Simulation summary

Ba4 Br6 O1 (P6₃mc, No. 186), under uniaxial strain of -2.25% in the [0001] direction / GGA-PBE / cell parameter a: 10.58 angstrom / cell parameter along the c axis: 7.895 angstrom / mass per unit volume: 4.535 g/cm3 / average nearest-neighbor distance: 2.983 angstrom / shortest O–X distance (X in the first shell): 2.546 angstrom / d_max from O to its first coordination shell: 2.577 angstrom [observed: unstrained Ba4 Br6 O1 (P63mc): a = 10.301 Å (single crystal, 173 K, single-crystal X-ray diffraction)]
S2 Se2 Sn1 V1 (P3m1, No. 156), +0.8% (0001) biaxial strain / r²SCAN+D3(BJ) / cell parameter a: 3.604 angstrom / cell parameter along the c axis: 11.83 angstrom / mass per unit volume: 4.890 g/cm3 / average nearest-neighbor distance: 2.525 angstrom / shortest V–X distance (X in the first shell): 2.400 angstrom / d_max from V to its first coordination shell: 2.581 angstrom
c-HfO₂ / r²SCAN / cell parameter a: 5.034 angstrom / mass per unit volume: 10.96 g/cm3 / average nearest-neighbor distance: 2.180 angstrom [observed: a = 5.11 Å (cubic), density 10.43 g/cm³ (cubic)]
Lu1 S4 V1 (I4₁/amd, No. 141), under uniaxial strain of -2% in the [110] direction / r²SCAN / cell parameter a: 8.769 angstrom / cell parameter along the c axis: 7.202 angstrom / mass per unit volume: 4.251 g/cm3 / average nearest-neighbor distance: 2.233 angstrom / shortest Lu–X distance (X in the first shell): 2.754 angstrom / d_max from Lu to its first coordination shell: 2.833 angstrom
cubic SrRuO₃ (Pm-3m, No. 221), under 12 GPa / GGA-PBE (remark: not the ground state) / cell parameter a: 3.886 angstrom / mass per unit volume: 6.696 g/cm3 / average nearest-neighbor distance: 2.104 angstrom / shortest Sr–X distance (X in the first shell): 2.748 angstrom / d_max from Sr to its first coordination shell: 2.748 angstrom / volume change: -6.341 % [observed: SrRuO3 (orthorhombic perovskite, Pnma) at ambient pressure: density 6518 kg/m³]
Co4 In1 Tl1 (P-6m2, No. 187), under 4 GPa / LDA / cell parameter a: 4.246 angstrom / cell parameter along the c axis: 4.995 angstrom / mass per unit volume: 11.82 g/cm3 / average nearest-neighbor distance: 2.447 angstrom / shortest Co–X distance (X in the first shell): 2.440 angstrom / d_max from Co to its first coordination shell: 2.764 angstrom
InGaAl4N6 (Cm) / GGA-PBE / cell parameter a: 11.83 angstrom / unit-cell parameter b: 3.206 angstrom / cell parameter along the c axis: 7.613 angstrom / mass per unit volume: 4.476 g/cm3 / average nearest-neighbor distance: 1.923 angstrom / interaxial angle β in the conventional cell: 104.7 °
Mg2Zn2TeSe3 (Fmm2), -0.75% biaxial strain in the (001) plane / GGA-PBE / cell parameter a: 8.371 angstrom / unit-cell parameter b: 8.410 angstrom / cell parameter along the c axis: 12.11 angstrom / mass per unit volume: 4.238 g/cm3 / average nearest-neighbor distance: 2.544 angstrom / shortest Zn–X distance (X in the first shell): 2.494 angstrom
ordered Ge₀.₂₅Si₀.₇₅O₂ (Cmmm, No. 65) / GGA-PBEsol / cell parameter a: 5.988 angstrom / unit-cell parameter b: 6.034 angstrom / cell parameter along the c axis: 5.466 angstrom / mass per unit volume: 4.790 g/cm3 / average nearest-neighbor distance: 1.781 angstrom
ordered Al₀.₅Ga₀.₅N (P3m1, No. 156) / GGA-PBE / cell parameter a: 3.172 angstrom / cell parameter along the c axis: 5.143 angstrom / mass per unit volume: 4.621 g/cm3 / average nearest-neighbor distance: 1.922 angstrom
Na3LiS4 (P-3m1), +2.4% biaxial strain in the (0001) plane / GGA-PBEsol / cell parameter a: 4.479 angstrom / cell parameter along the c axis: 9.699 angstrom / mass per unit volume: 2.011 g/cm3 / average nearest-neighbor distance: 2.512 angstrom / shortest Na–X distance (X in the first shell): 2.803 angstrom / d_max from Na to its first coordination shell: 2.957 angstrom
As1 In4 P2 Sb1 (P-42m, No. 111) / GGA-PBE / cell parameter a: 6.181 angstrom / cell parameter along the c axis: 6.203 angstrom / mass per unit volume: 5.031 g/cm3 / average nearest-neighbor distance: 2.652 angstrom
Cs3YI3Br3 (R3m), at 1 GPa / GGA-PBEsol / cell parameter a: 8.980 angstrom / cell parameter along the c axis: 19.82 angstrom / mass per unit volume: 3.988 g/cm3 / average nearest-neighbor distance: 3.073 angstrom / average of the 6 shortest interatomic distances from the Y site: 2.843 angstrom
ZrPtS4 (C2/m), -1.5% biaxial strain in the (100) plane / PBE+D3(BJ) / cell parameter a: 12.63 angstrom / unit-cell parameter b: 3.535 angstrom / cell parameter along the c axis: 5.765 angstrom / mass per unit volume: 5.824 g/cm3 / average nearest-neighbor distance: 2.442 angstrom / shortest S–X distance (X in the first shell): 2.417 angstrom
ordered In₀.₅Ga₁.₅O₃ (Cm, No. 8), +3% (001) biaxial strain / GGA-PBE / cell parameter a: 13.19 angstrom / unit-cell parameter b: 3.273 angstrom / cell parameter along the c axis: 5.924 angstrom / mass per unit volume: 5.608 g/cm3 / average nearest-neighbor distance: 1.922 angstrom / shortest Ga–X distance (X in the first shell): 1.844 angstrom
rocksalt VC (Fm-3m, No. 225) / GGA-PBEsol / cell parameter a: 4.119 angstrom / mass per unit volume: 5.982 g/cm3 / average nearest-neighbor distance: 2.060 angstrom [observed: a = 4.173 Å (B1), density 5.77 g/cm³ (face-centred cubic)]
Co4 Ir1 Pd1 Pt2 (P2/m, No. 10) / GGA-PBEsol / cell parameter a: 4.603 angstrom / unit-cell parameter b: 2.648 angstrom / cell parameter along the c axis: 8.575 angstrom / mass per unit volume: 14.93 g/cm3 / average nearest-neighbor distance: 2.598 angstrom / interaxial angle β in the conventional cell: 100.3 °
Ca1 Cr1 O7 Ti2 (P2₁/m, No. 11) / PBE+U / cell parameter a: 6.617 angstrom / unit-cell parameter b: 3.714 angstrom / cell parameter along the c axis: 10.86 angstrom / interaxial angle β in the conventional cell: 98.10 °
infinite-layer SrFeO2 (P4/mmm), spins alternating (001) planes / GGA-PBE / cell parameter a: 3.920 angstrom / cell parameter along the c axis: 3.588 angstrom / mass per unit volume: 5.285 g/cm3 / average nearest-neighbor distance: 2.134 angstrom [observed: SrFeO2 (P4/mmm): a = 3.991, c = 3.475 Å (295 K, synchrotron powder X-ray diffraction)]
ordered Zr₀.₂Ti₀.₈N (R-3m, No. 166) / GGA-PBE / cell parameter a: 3.057 angstrom / cell parameter along the c axis: 37.45 angstrom / mass per unit volume: 5.797 g/cm3 / average nearest-neighbor distance: 2.148 angstrom / shortest Zr–X distance (X in the first shell): 2.256 angstrom / d_max from Zr to its first coordination shell: 2.256 angstrom
Ga3Al2Sb3Bi2 (R3m) / GGA-PBEsol / cell parameter a: 4.391 angstrom / cell parameter along the c axis: 53.84 angstrom / mass per unit volume: 5.797 g/cm3 / average nearest-neighbor distance: 2.677 angstrom
ZrMo3Se3Te5 (Pm), +1.5% biaxial strain in the (001) plane / PBE+D3(BJ) / cell parameter a: 6.486 angstrom / unit-cell parameter b: 3.412 angstrom / cell parameter along the c axis: 12.79 angstrom / mass per unit volume: 7.390 g/cm3 / average nearest-neighbor distance: 2.650 angstrom / shortest Mo–X distance (X in the first shell): 2.517 angstrom
Ir2Cu (I4/mcm), -1% biaxial strain in the (001) plane / GGA-PBEsol / cell parameter a: 6.056 angstrom / cell parameter along the c axis: 4.366 angstrom / mass per unit volume: 18.59 g/cm3 / average nearest-neighbor distance: 2.394 angstrom / shortest Ir–X distance (X in the first shell): 2.500 angstrom / d_max from Ir to its first coordination shell: 2.818 angstrom
BaEuTi2O6 (I-42m) / LDA / cell parameter a: 5.479 angstrom / cell parameter along the c axis: 7.815 angstrom / mass per unit volume: 6.809 g/cm3 / average nearest-neighbor distance: 2.083 angstrom
MgY4ScOs2 (R-3m), at 1.5 GPa / GGA-PBE / cell parameter a: 4.985 angstrom / cell parameter along the c axis: 24.59 angstrom / mass per unit volume: 7.584 g/cm3 / average nearest-neighbor distance: 3.032 angstrom / shortest Os–X distance (X in the first shell): 3.017 angstrom / d_max from Os to its first coordination shell: 3.577 angstrom
Ba1 F11 Na1 V2 (I4/m, No. 87) / PBE+U / cell parameter a: 8.099 angstrom / cell parameter along the c axis: 11.32 angstrom
Al3 Ga2 In1 N6 (Cm, No. 8), under uniaxial strain of +3% in the [100] direction / GGA-PBEsol / cell parameter a: 5.716 angstrom / unit-cell parameter b: 9.516 angstrom / cell parameter along the c axis: 5.139 angstrom / mass per unit volume: 4.982 g/cm3 / average nearest-neighbor distance: 1.928 angstrom / shortest Ga–X distance (X in the first shell): 1.960 angstrom
SnSeS (P1), +0.5% biaxial strain in the (001) plane / PBE+D3(BJ) / cell parameter a: 6.532 angstrom / unit-cell parameter b: 6.533 angstrom / cell parameter along the c axis: 6.988 angstrom / mass per unit volume: 5.253 g/cm3 / average nearest-neighbor distance: 2.631 angstrom / shortest Se–X distance (X in the first shell): 2.704 angstrom
Re1 S2 Se2 W1 (P-6m2, No. 187), under uniaxial strain of -2% in the [1-100] direction / PBE+D3(BJ) / cell parameter a: 3.107 angstrom / cell parameter along the c axis: 12.70 angstrom / mass per unit volume: 9.160 g/cm3 / average nearest-neighbor distance: 2.462 angstrom / shortest W–X distance (X in the first shell): 2.395 angstrom / d_max from W to its first coordination shell: 2.409 angstrom
F7 Fe1 Mn1 Na2 (Imma, No. 74) / PBE+U / cell parameter a: 7.481 angstrom / unit-cell parameter b: 10.71 angstrom / cell parameter along the c axis: 7.678 angstrom
Zr3NbTi4Si8 (Pmm2), +2.4% biaxial strain in the (010) plane / GGA-PBE / cell parameter a: 3.828 angstrom / unit-cell parameter b: 7.442 angstrom / cell parameter along the c axis: 9.226 angstrom / mass per unit volume: 4.944 g/cm3 / average nearest-neighbor distance: 2.646 angstrom / shortest Ti–X distance (X in the first shell): 2.595 angstrom
S5 Ta1 V1 (Pmm2, No. 25), under 6 GPa / LDA / cell parameter a: 4.491 angstrom / unit-cell parameter b: 7.981 angstrom / cell parameter along the c axis: 7.355 angstrom / mass per unit volume: 4.941 g/cm3 / average nearest-neighbor distance: 2.245 angstrom / shortest V–X distance (X in the first shell): 2.113 angstrom